Calculations on NpF3 [P63/m] with PET-OMat-S+D3(BJ) (machine-learned potential) yield an incompressibility of 49 GPa. Calculations on Ba2SrPbTe4 [P2/m, No. 10] with PBEsol yield an incompressibility of 36 GPa. Calculations on Mn6Ge2P [P-62m, No. 189] (FM ordering) with r2SCAN (remark: doubtful: it relaxed to a cell whose proportions differ from the given one's by over 8%) yield an enthalpy of formation of -0.3 eV per atom. Calculations on C14H8Fe2N6O4S4 [P-1] with PBEsol+DMFT yield a largest paramagnetic-state d-shell local moment at long times of 1.246 μB and a maximum instantaneous local moment of a d shell of 2.019 μB. With r2SCAN, we obtain for VCo2Al [P4/mmm, No. 123] a density of states within about 0.4 eV of the Fermi energy of 0.518 states/eV per atom, a degree of spin polarisation around EF of 88.20 % and a maximum spin magnetic moment on a single atom of 1.039 μB. When VCo2Al (Fm-3m) is measured, the ordered moment is 0.92 μB (for Co). Calculations on MgGeP2 [I-42d] with OFR2 yield a theoretical smallest valence-to-conduction band gap at the same k-point of 1.527 eV. When MgGeP2 (sphalerite, F-43m) is measured, the band gap is 2.0 eV. With MACE-MPA-0 (machine-learned potential), we obtain for Pb3ZnHg2Te6 [Cmmm, No. 65] an atomic volume of 32 Å^3/atom. With r2SCAN, we obtain for Pd2Se3 [R-3] an atomic volume of 21 Å^3/atom. Calculations on Zr3SiN [Cmcm, No. 63] with HISS yield a density of states within about 0.2 eV of the Fermi energy of 0.347 states/eV per atom. Calculations on Zr2OsSi2 [C2/m] with MACE-MPA-0 (machine-learned potential) yield an incompressibility of 179 GPa. With r2SCAN, we obtain for TaSb [P2_13, No. 198] an incompressibility of 155 GPa. With SevenNet-l3i5 (machine-learned potential), we obtain for LuZnGe [P63/mmc] a GH of 27.44 GPa, an E_VRH of 73.03 GPa, a C11 of 142.4 GPa, a C12 of 73.98 GPa, a C13 of 57.27 GPa and a C33 of 63.82 GPa.